SevenNet-l3i5+D3(BJ) (machine-learned potential) predicts that AgNa2LaI6 in R3 has a lowest optical phonon at the zone centre (negative if imaginary) of 27.16 cm⁻¹. rVV10 predicts that PtPdSe4 in C2/m (biaxially strained by +1.5% in the (100) plane) has a lowest optical phonon at the zone centre (negative if imaginary) of 81.79 cm⁻¹. r2SCAN predicts that KAuC2 in P4_2/mmc has a lowest optical phonon at the zone centre (negative if imaginary) of 24.99 cm⁻¹, a mean electronic relative permittivity of 3.962, a long-wavelength refractive index (mean over directions) of 1.990 and a birefringence (extraordinary less ordinary index) of -0.367. HSE12s predicts that PtPd2 in P-3m1 has a lowest optical phonon at the zone centre (negative if imaginary) of 67.16 cm⁻¹. PBEsol gives BaZrF6 in Cmme (+3% biaxial strain in the (001) plane, other dimensions held) a lowest optical phonon at the zone centre (negative if imaginary) of 61.19 cm⁻¹. PET-OMAD-S (machine-learned potential) gives Ta4Ru3Al in P4/mmm a lowest optical phonon at the zone centre (negative if imaginary) of 55.28 cm⁻¹. rVV10 predicts that PtS2Cl6 in P-1 (at 4 GPa) has a lowest optical phonon at the zone centre (negative if imaginary) of 68.54 cm⁻¹. In experiments on LuPO4 (I41/amd), the thermal conductivity is 11.97 W/(m K) (polycrystal, 98% dense, 293 K, from thermal diffusivity and specific heat). r2SCAN gives zircon-type LuPO4 in I41/amd a lowest optical phonon at the zone centre (negative if imaginary) of 119.8 cm⁻¹, a mean lattice thermal conductivity at 300 K of 15.53 W/(m K), a lattice thermal conductivity across the c axis at 300 K of 14.19 W/(m K), a lattice thermal conductivity along the c axis at 300 K of 18.21 W/(m K) and a mean lattice thermal conductivity at 300 K with a single isotope of each element of 15.55 W/(m K). N12 gives RhSn2 in Fm-3m (biaxially strained by +1% in the (001) plane) a lowest optical phonon at the zone centre (negative if imaginary) of 140.1 cm⁻¹. PBEsol gives Ga5AlN2Sb4 in P3m1 a lowest optical phonon at the zone centre (negative if imaginary) of -31.63 cm⁻¹. PET-OMAD-S (machine-learned potential) gives InAlSe2 in C2/m a lowest optical phonon at the zone centre (negative if imaginary) of 36.45 cm⁻¹. PBEsol gives TiVMoCo in F-43m a lowest optical phonon at the zone centre (negative if imaginary) of 221.6 cm⁻¹, an electron-phonon coupling constant λ of 0.185 and an electrons' mean free path at 300 K of 9.691 nm. r2SCAN predicts that LiHgBiF6 in P3 (+0.5% uniaxial strain along [0001]) has a lowest optical phonon at the zone centre (negative if imaginary) of 48.11 cm⁻¹, a mean electronic relative permittivity of 3.194, a long-wavelength refractive index (mean over directions) of 1.787 and a birefringence (extraordinary less ordinary index) of 0.040. When Al0.5Ga0.5As (alloy, F-43m) is measured, the thermal conductivity is 11 W/(m K) (alloy). PBEsol gives CuAu-I GaAlAs2 a lowest optical phonon at the zone centre (negative if imaginary) of 80.96 cm⁻¹, a mean lattice thermal conductivity at 300 K of 35.25 W/(m K), a lattice thermal conductivity across the c axis at 300 K of 37.61 W/(m K) and a mean lattice thermal conductivity at 300 K with a single isotope of each element of 35.70 W/(m K). r2SCAN gives TaIrPtZn in I-4m2 a lowest optical phonon at the zone centre (negative if imaginary) of 119.0 cm⁻¹. r2SCAN gives BaCaZn2In2 in P-3m1 a lowest optical phonon at the zone centre (negative if imaginary) of 60.43 cm⁻¹.